Crystal	Symmetry	System	Theory	Remark	Result	measured
rhombohedral As<sub>4</sub>FeNi	No. 166	(11-20) facet, slab thickness = 6.1 Å	rSCAN	doubtful	density of electronic states g(E) within roughly 0.2 eV on either side of the Fermi level 0.526 states/eV per atom	-
trigonal Mg<sub>3</sub>P<sub>2</sub>	No. 164	(11-20) facet, slab thickness = 12.4 Å	PBE0@PBE	-	electron affinity (EA) 2.78 eV	-
orthorhombic NiSi<sub>2</sub>Ti	No. 31	(100) facet, slab thickness = 7.6 Å	GGA-PBE	-	density of electronic states g(E) within roughly 0.2 eV on either side of the Fermi level 0.447 states/eV per atom	-
Rh	-	(110) surface slab, ≈8-Å-thick layer	GGA-PBEsol	-	electron work function 4.59 eV	-
CdZn3SeSTe2	Cm	-	PET-OMAD-S (machine-learned potential)	-	G<sub>Hill</sub> 21.58 GPa; VRH Young's modulus 57.14 GPa; largest normal-mode wavenumber at the simulation cell's Brillouin-zone center 264.7 cm⁻¹; excess enthalpy over a mechanical mixture of Cmm2 CdZn<sub>3</sub>Se<sub>2</sub>Te<sub>2</sub> and Cmm2 CdZn<sub>3</sub>S<sub>2</sub>Te<sub>2</sub> 0.828 meV/atom	-
α-cristobalite O<sub>2</sub>Si	No. 92	-	HSE06@PBE	-	computed bandgap 7.33 eV	O2Si (phase not stated): band gap 9.0 eV (indirect)
trigonal ordered Cd<sub>0.5</sub>Mg<sub>0.5</sub>S	No. 156	gallium at the cadmium position, substituted fraction x = 1/9	GGA-PBE	doubtful	total spin moment per cell 0.256 Bohr magnetons; largest on-site spin moment 0.046 Bohr magnetons	-
monoclinic AlGa<sub>3</sub>N<sub>3</sub>P	No. 8	-	GGA-PBEsol	without LO-TO splitting	highest optical phonon frequency at Γ 592 cm⁻¹	-
tetragonal Ba<sub>2</sub>O<sub>6</sub>SnZr	No. 123	bismuth at the zirconium position, substituted fraction x = 1/4	LAK	doubtful: it includes the strain energy of another functional's geometry	substitution energy 9.16 eV	-
rhombohedral AsGaInP	No. 160	(11-20) facet, slab thickness = 4.1 Å	HSE06@PBE	-	E<sub>vac</sub> − E<sub>VBM</sub> 5.74 eV	-
MgZnGeO4	I212121	neutral Ge vacancy, 28-atom cell, from the pure elements	GGA-PBE	-	defect formation enthalpy ΔH<sub>f</sub> 10.97 eV	-
antifluorite Ir<sub>2</sub>P	-	carbon at the phosphorus position, substituted fraction x = 1/8	PET-MAD-S 1.6 (machine-learned potential)	-	substitution energy 4.74 eV	-
tetragonal Te<sub>5</sub>Tl<sub>2</sub>	No. 87	-	PBE+D3(BJ)	-	average volume per atom 34.7 Å³ per atom	-
orthorhombic AsIn<sub>2</sub>PPt<sub>10</sub>	No. 47	gallium at the platinum position (site 5 of 5), with 5% gallium	optB88-vdW	-	density of electronic states g(E) within roughly 0.4 eV on either side of the Fermi level 0.302 states/eV per atom	-
GeS<sub>9</sub>Si<sub>2</sub>Zn<sub>3</sub>	-	freestanding sheet	GGA-PBEsol	-	avg. NN distance r<sub>NN</sub> 2.302 Å; thickness between the outermost atoms 5.978 Å; lattice parameter a 6.013 Å; average distance d<sub>avg</sub> from Si to the 6 nearest atoms 2.334 Å; average distance d<sub>avg</sub> from Ge to the 6 nearest atoms 2.517 Å	-
wurtzite CdS	-	(10-10) facet, slab thickness = 3.6 Å	GGA-PBEsol	-	E<sub>vac</sub> − E<sub>VBM</sub> 5.75 eV	CdS (P63mc): ionisation energy 7.26 eV (photoemission)